DFT results

| Crystal | Space group | System | Functional | Remark | Result | measured |
|---|---|---|---|---|---|---|
| AlSrBr6 | Fm-3m, #225 | - | PBEsol | - | cell volume per atom 40 Å3/atom | - |
| NbTiSb | P4/nmm, #129 | - | r2SCAN | - | K_0 144 GPa | - |
| Bi2SrS4 | R-3m, #166 | - | r2SCAN+D3(BJ) | - | electron effective mass m* 0.31 mₑ | - |
| delafossite copper(I) gallium oxide | - | sheared by +2.25% between the [1-100] and [0001] axes | HSE06 | doubtful: the k-points may have missed a band edge, or a crossing of bands | theoretical VBM–CBM gap 2.4 eV | unstrained CuGaO2 (R-3m): band gap 2.55 eV (powder, optical absorption) |